First-principles data

Formula	Symmetry	System	Method	Result	experimental value
hexagonal CdS	-	-2.25% uniaxial strain along [1-100], other dimensions held	DFT (PBEsol)	E_strain 3.808 meV per atom; uniaxial stress σ (positive in tension) -1.981 GPa	-
A15 Nb3Si	Pm-3n	-	HSE06 hybrid DFT	E_form -0.45 eV/atom	-
hexagonal TeAsCl	P63mc	+1.2% uniaxial strain along [1-100]	r2SCAN+D3(BJ)	E_strain 0.806 meV per atom; uniaxial stress σ (positive in tension) 0.801 GPa	-
ZnSiO3	P-1	-	optB88-vdW	V/N 12.6 A^3/atom	ZnSiO3 (C2/c): volume = 11.05 Å³/atom (diffraction)